DFT results

compound  symmetry  case  method  remark  atomic volume [Å³ per atom]  observed
beta-LiAg  Pm-3m  +2% uniaxial strain along [110]  vdW-DF-C09  -  15.1  unstrained LiAg (Pm-3m): volume = 15.90 Å³/atom (diffraction)
Cu1 O1 S1 Sr1  Pmmm  -  MACE-MPA-0 (machine-learned potential)  -  18.5  -
O6 Si1 Sn1 Zn2  R3  +2.4% biaxial strain in the (0001) plane  MACE-MPA-0 (machine-learned potential)  -  11.1  -
LaGe  Cmcm  -  MACE-MPA-0 (machine-learned potential)  -  29.2  -
half-Heusler GdPtBi  -  -  CHGNet 0.3.0 (machine-learned potential)  -  26.2  -
Al2 Nb1 S8 Ta1  C2  -  GGA-PBEsol  -  24.6  -
wurtzite gallium(III) phosphide  -  -1.5% biaxial strain in the (0001) plane  PET-MAD-S 1.6 (machine-learned potential)  -  19.7  unstrained GaP (F-43m): volume = 20.24 Å³/atom (diffraction)
Mn2 S1 Se1  P3m1  +1.6% biaxial strain in the (10-10) plane  GGA-PBEsol  not the ground state  23.2  -
Al3 Fe2 Sm1  Pbcm  -  GGA-PBE  -  16.8  -
Al4P2AsSb  Pm  -  GGA-PBE  -  23.7  -
ThGe2  I41/amd  -0.75% biaxial strain in the (001) plane  SevenNet-0 (machine-learned potential)  -  23.1  -
Al3 In1  I4/mmm  -  PET-OMat-S (machine-learned potential)  -  19.3  -
gahnite (zinc aluminate)  -  +3% biaxial strain in the (001) plane  MACE-MPA-0 (machine-learned potential)  -  10.0  unstrained ZnAl2O4 (Fd-3m): volume = 9.46 Å³/atom (diffraction)
Mg1 S4 Zn3  P-43m  -  GGA-PBE  -  20.9  -
C1 O2 Ti2  I-4m2  at 12 GPa  GGA-PBEsol  -  11.0  -
Ga1 In1 O6 Y2  P-6m2  +2% uniaxial strain along [11-20]  GGA-PBEsol  -  13.2  -
Al1 As1 B1 N1  R3m  -2.25% biaxial strain in the (10-10) plane  PET-OMat-S (machine-learned potential)  -  12.2  -
α-GeSe  Pnma  +0.75% uniaxial strain along [001]  DFT-LDA  doubtful: it relaxed to a cell whose proportions differ from the given one's by over 8%  21.4  unstrained GeSe (Pnma): volume = 22.57 Å³/atom (diffraction)
Cu1 O6 Pb2 Te1  I4/m  +1% biaxial strain in the (001) plane  SevenNet-l3i5 (machine-learned potential)  -  13.3  -
Ti  Fm-3m  -  r2SCAN+D3(BJ)-ATM  -  17.1  Ti (P63/mmc): volume = 17.66 Å³/atom (diffraction)
Co2NiSi6  P-3m1  -  GGA-PBEsol  -  12.6  -
Nb4C3Si MAX phase  -  -  r²SCAN  -  12.6  -
I6 Pb2 Sn1  P3m1  +3% biaxial strain in the (0001) plane  rev-vdW-DF2  -  43.1  -
zinc blende SiGe  -  -  GGA-PBEsol  -  21.3  -
As1 B1 In2 P2  P3m1  -  MACE-MPA-0 (machine-learned potential)  -  22.5  -
CsGeI3  P21/m  -  GGA-PBE  -  49.4  CsGeI3 (R3m): volume = 42.79 Å³/atom (293 K, diffraction)
B3 aluminum antimonide  -  -  GGA-PBE  -  30.3  volume = 28.86 Å³/atom (diffraction)
Se5 Te1  C2  -1.2% biaxial strain in the (001) plane  PBE+D3(BJ)  -  25.0  -
lithia  Pn-3m  -  GGA-PBEsol  -  11.8  Li2O (Fm-3m): volume = 8.22 Å³/atom (diffraction)
O6 Sn1 W1 Yb1  P4mm  at 9 GPa  SevenNet-0 (machine-learned potential)  -  13.2  -
N2 Sr1 V1  P21/c  -  vdW-DF-cx  doubtful  14.6  -
Co2 Fe1 Ni1  R-3m  -  PET-OMat-S (machine-learned potential)  -  11.0  -